DFT results

compound	symmetry	system	method	remark	result	lab value
Y10AuP5S4	P4/mmm	-	r2SCAN, for the best-conducting or the mean polarisation	above a zero of ε1 at 1.76 eV that is too damped to count	lowest plasmon energy for the most conductive or the average polarisation 16.70 eV	-
barium cerium oxide (Ba2CeO4)	Pbam	-	HSE06	-	HSE06 maximum zone-center phonon frequency without the non-analytical term correction 568 1/cm; HSE06 IIR of the most intense line 1771 km/mol per formula unit; HSE06 total integrated infrared absorption intensity per unit volume 45.73 km/mol per Å³; fraction of the total IR intensity in the strongest line (HSE06) 30 %; wavenumber of the most intense infrared band calculated with HSE06 202 1/cm	-
trigonal barium silicide	P-3m1	-	r2SCAN	-	volume 25.5 Å³ per atom	volume 25.20 Å³/atom (diffraction)
copper indium oxide (Cu2In2O5)	Pna2_1	-	r2SCAN+U	-	D_calc 6.77 g cm⁻³; energy above the convex hull of competing phases 10 meV/atom	-
germanium oxide	I4/m	-	B3LYP	-	static dielectric constant 9.2	GeO2 (phase not stated): static permittivity 7.44 (in the basal plane, 298 K, infrared)
tin molybdenum oxide (SnMo2O8)	C2/m	-	r2SCAN+rVV10, harmonic	-	softest optical mode frequency at the Γ point (r2SCAN, negative for an unstable mode) 70 1/cm; r2SCAN maximum zone-center phonon frequency without the nonanalytic correction 988 1/cm; DFT (r2SCAN) frequency of the lowest-lying period-doubling lattice mode (imaginary taken as negative) 52 1/cm; frequency of the leading phonon instability in r²SCAN (negative, 0 if no mode is unstable) 0 1/cm; maximum phonon wavenumber at the r2SCAN level 1011 1/cm; ⟨ωph⟩ (r2SCAN) 400 1/cm	-
Ta-Os-Ir-Zn compound Ta2Os3IrZn2	Pn-3m	-	r2SCAN, with independent particles	-	thin-film extinction coefficient (k) at λ = 365 nm 3.60; thin-film refractive index (n) at λ = 365 nm 4.46	-
LaMnTe4	P4/nmm	double counting: fixed, kelvin: 600, wavelength: 633	r2SCAN+DMFT at 600 K with no U on the anions and a fixed double counting, paramagnetic, from the conductivity under 0.5 eV	-	plasma energy from the DMFT conductivity integrated up to 0.5 eV 4.54 eV	-
chalcopyrite AgAlSe2	I-42d	-	r2SCAN	-	magnetic moment 0.00 μB/atom	-
diarsenic pentaselenide	Ama2	-	r2SCAN+rVV10	-	bulk modulus 13 GPa	-
Sr2Pb2CePrCu3O10	Cm	-	r2SCAN+U	-	MFP above which phonons contribute half of κL at 300 K from the Boltzmann transport equation with r²SCAN+U 3.2 nm; four-phonon scattering fraction for heat-carrying modes at 300 K from the Boltzmann transport equation with r2SCAN+U 9.7 %	-
scandium zirconium nitride (Sc3Zr2N5)	I4/mmm	-	r2SCAN	-	E_form -2.13 eV per atom	-
SnGeSeS	Pmn21	-	HSE06	-	theoretical bandgap energy 1.25 eV	-
rubidium chromium nitride (RbCrN2)	Fd-3m	-	PBEsol	-	bulk modulus 121 GPa	-
Sn8Si4TeSe5S10	P1	-	HSE06, on the structure from r2SCAN+rVV10, of the electrons alone, at long wavelengths	-	HSE06-calculated refractive-index anisotropy Δn 0.174; refractive index from the HSE06 hybrid functional 2.822	-
magnesium scandium nitride (Mg2Sc3N4)	R-3m	spin-orbit: if heavy	r2SCAN	-	line resistivity at 8 nm linewidth and 300 K (square cross-section, r2SCAN with any spin-orbit coupling correction) 62.2 μΩ cm	-
Ba4In2Te2Se5	P4/mbm	-	HSE06	-	theoretical Eg (direct) 2.71 eV	-
vanadium molybdenum silicide (V4Mo2Si5)	Ibam	-	r2SCAN	-	magnetic moment 0.00 μB/atom	-
Ta-Mo-Tc compound TaMo3Tc4	Im-3m	-	PBEsol	-	E_form -0.04 eV per atom	-
La-Pd-Au compound La3Pd7Au2	P4/mmm	spin-orbit: if heavy	the bands' velocities (r2SCAN, with PBEsol's spin-orbit correction)	-	plasma energy ħω_p (r2SCAN) 3.78 eV	-
NaScTi15O32	Pm	-	B3LYP	-	ε∞ 4.97; lowest zone-centre optical mode frequency 82 1/cm; highest zone-centre phonon wavenumber with the longitudinal-optical (LO) correction 1021 1/cm	-
beryllium niobium oxide (BeNb2O4)	P6_3/mmc	temperature: 300	Boltzmann equation in PET-MAD, on a structure that the potential relaxed and DFT didn't	-	average lattice thermal conductivity at 300 K from the Boltzmann transport equation with a machine-learned potential 18.60 W/(m·K); lattice contribution to the thermal conductivity at 300 K, maximum over all directions (Boltzmann transport, machine-learnt potential) 21.06 W/(m·K); lowest directional lattice thermal conductivity at 300 K from the Boltzmann transport equation with a machine-learning interatomic potential 13.68 W/(m·K); max/min LTC anisotropy at 300 K (MLIP-BTE) 1.54; κL,avg (300 K, isotopically pure, BTE, MLIP) 18.90 W/(m·K); average fractional linewidth Γ/ω at T = 300 K from the phonon BTE with an ML potential 1.74 %	-
Sb2Te2S	R-3m	-	r2SCAN+rVV10	-	bulk modulus 32 GPa	-
Ag2MgSiO4	I-4	-	r2SCAN	-	magnetic moment 0.00 μB/atom	-
scandium aluminum nitride (ScAl5N5)	P3m1	-	r2SCAN, from the optical spectrum	-	conduction-electron plasma energy 2.19 eV	-
BAsO3	Cc	-	r2SCAN	-	energy above the convex hull of competing phases 27 meV/atom	-
Hf2AsSe2	R-3m	spin-orbit: if heavy	the Boltzmann equation for a metal (r2SCAN, scaled by Ziman's formula, with PBEsol's spin-orbit correction)	-	r2SCAN Ziman electron-phonon resistivity at 77 K, SOC-corrected where applicable 14.01 μΩ cm	-
TlBi3Te2I6	C2	temperature: 300	r2SCAN+rVV10	-	lattice thermal conductivity along the most conductive direction at 300 K (BTE, r2SCAN) 0.29 W/(m·K); Tr(κL)/3 of the isotopically pure material at 300 K (BTE, r2SCAN functional) 0.21 W/(m·K); proportion of heat-carrying phonon scattering due to four-phonon interactions in an r2SCAN BTE calculation at 300 K 18.0 %; Λ50 at 300 K (phonon BTE, r2SCAN) 18.2 nm; κph,a (300 K, r2SCAN BTE) 0.23 W/(m·K); lattice thermal cond. κ_latt ∥ b (T = 300 K, r2SCAN, Boltzmann eq.) 0.20 W/(m·K)	-
In5Ta5O4(CN2)F20	Cm	-	HSE06	-	ε∞ 2.64; lowest zone-centre optical mode frequency 13 1/cm; highest zone-centre phonon wavenumber with the longitudinal-optical (LO) correction 2276 1/cm	-
MgGe2Sb2Se2	R-3m	-	r2SCAN+rVV10	-	D_calc 4.95 g cm⁻³; energy above the convex hull of competing phases 70 meV/atom; cohesive energy of the solid 3.42 eV per atom	-
Mg3Au4Zn	P4/mmm	-	r2SCAN	-	volume 17.0 Å³ per atom	-
zinc gallium telluride (Zn9Ga4Te11)	Pmm2	-	r2SCAN+rVV10	-	shear modulus of elasticity 26 GPa; Young's modulus (Y) 65 GPa	-